DFT results

SiSn (space group P63/mmc) | revTPSS | DOS within ~0.2 eV of E$_F$ 0.504 states/eV per atom
Mo$_4$Ta$_3$Ti (space group Cmm2), (010) biaxial strain, ε = -0.5% | LDA | DOS within ~0.2 eV of E$_F$ 0.935 states/eV per atom
Ba4SbNbS8 (space group C2/m), +2.4% uniaxial strain along [010] | PBE | average volume per atom 28.5 Å³/atom
VS2, sheet | PBE | total magnetic moment per atom 0.32 μB/atom
BaPbSn2O6 (space group Amm2), +1% biaxial strain in the (001) plane | r2SCAN | lowest zone-center optical phonon frequency (negative if imaginary) -35.04 1/cm
H$_4$CaMgO$_4$ (space group C2/m) | r2SCAN+D3(BJ) (remark: without LO-TO splitting) | highest phonon wavenumber at q = 0 (without LO–TO splitting) 3827 1/cm
γ′-AlPt$_3$ | PBEsol | DOS within ~0.2 eV of E$_F$ 0.655 states/eV per atom | Fermi-surface average of v$_F$ 3.862 10⁵ m/s
PbCaF$_4$ (space group R$\bar{3}$m) | SevenNet-l3i5 (machine-learned potential) | lowest zone-center optical phonon frequency (negative if imaginary) 83.87 1/cm
ZnCa$_2$N$_2$ (space group I4/mmm), uniaxially strained by -2.4% along [110] | PBE | a-axis lattice constant 3.563 Å | unit-cell parameter c 12.63 Å | volumetric mass density 3.596 g/cm3 | mean nearest-neighbour (NN) spacing 2.069 Å | minimum first-shell distance around Ca 2.414 Å | largest Ca–ligand distance in the first coordination shell 2.567 Å [experiment: unstrained ZnCa2N2 (I4/mmm): a = 3.583, c = 12.658 Å (diffraction)]
GaSc$_2$N$_3$ (space group P$\bar{3}$m1) | PBEsol (remark: without LO-TO splitting) | highest phonon wavenumber at q = 0 (without LO–TO splitting) 650 1/cm
B2 AlRu (space group Pm$\bar{3}$m) | LDA | DOS within ~0.2 eV of E$_F$ 0.757 states/eV per atom | Fermi-surface average of v$_F$ 5.803 10⁵ m/s | arithmetic mean of the Voigt and Reuss shear moduli 119.0 GPa | polycrystalline Young's modulus (Hill) 305.0 GPa | C$_{11}$ 357.4 GPa | C$_{12}$ 170.1 GPa [experiment: shear modulus 106 GPa (polycrystal, experimental column of Table 8), Young's modulus 267 GPa]
Pd4AuAgSn4 (space group Pm) | optB88-vdW | DOS within ~0.2 eV of E$_F$ 0.345 states/eV per atom